First-principles data

At the HISS level, Mg3ZrRh4 [P4/mmm] shows a mean density of states in a window of roughly ±0.2 eV centred on E_F of 0.269 states/eV per atom.
According to DFT (r2SCAN), ordered Mg0.5Cd0.5PtIn [P-4m2] ((001) in-plane biaxial strain of -1%) has a cell volume per atom of 21.2 Å^3/atom.
At the MACE-MPA-0 (machine-learned potential) level, ZnAlB4 [P6/mmm] shows a lowest optical phonon frequency at Γ (imaginary shown as negative) of 41.05 cm^-1.
As measured, SrTiN2 (P4/nmm) has a band gap of 1.63 eV (polycrystal, optical absorption edge). At the DFT (LDA) level, SrTiN2 [P4/nmm] shows a calculated minimum direct band gap of 0.593 eV.
At the DFT (r2SCAN) level, WPt2Cu [P4/mmm] (remark: without LO-TO splitting) shows a highest Γ-point phonon frequency of 215 cm^-1.
At the DFT (r2SCAN) level, Li2NiO2 [Immm] shows a calculated electronic band gap of 1.21 eV.
At the DFT (r2SCAN) level, wolframite-type MgMoO4 (remark: doubtful: two programs disagree under PBEsol) shows a directionally averaged lattice thermal conductivity κ_L at room temperature of 6.425 W/m·K and a direction-averaged lattice contribution to the thermal conductivity at room temperature with every element isotopically pure of 6.526 W/m·K.
According to DFT (r2SCAN), ScVO4 [P2/c] (at 3 GPa) has an ε_s of 32.5.
According to DFT (r2SCAN), V4InSiC2 [P-6m2] (keeping the V4InGaC2 lattice) has a phonon-limited in-plane resistivity ρ_ab at room temperature of 26.70 uOhm cm, a phonon-limited resistivity along the c axis at room temperature of 143.3 uOhm cm, an electron-phonon mass enhancement parameter λ of 0.384 and an electron mean free path at room temperature of 4.198 nm.
According to DFT (PBEsol), Ru2InSn [P4/mmm] has a lowest optical phonon frequency at Γ (imaginary shown as negative) of 104.5 cm^-1, a phonon-limited in-plane resistivity ρ_ab at room temperature of 6.835 uOhm cm, a phonon-limited resistivity along the c axis at room temperature of 6.300 uOhm cm, an electron-phonon mass enhancement parameter λ of 0.195 and an electron mean free path at room temperature of 19.68 nm.
At the HISS level, ordered BeHgS0.5Te1.5 [Pmm2] shows a calculated minimum direct band gap of 1.334 eV.
At the DFT (PBEsol) level, In6P2As3Sb [Pmm2] shows a formation energy from the elements of -0.16 eV per atom.
Experiment gives InTe (Fm-3m) a volume of 29.22 Å³/atom (diffraction). According to DFT (r2SCAN), rock-salt InTe has a cell volume per atom of 30.2 Å^3/atom.
According to DFT (PBEsol), LuAgF4 [P4/mmm] has a calculated electronic band gap of 2.36 eV.
At the DFT (PBEsol) level, KLa2TaS4O2 [P-1] shows a K_0 of 50 GPa.
According to EAM (force field), Ti3Cu2 [I4/mmm] (external pressure of 4 GPa) (remark: without LO-TO splitting) has a highest Γ-point phonon frequency of 303 cm^-1.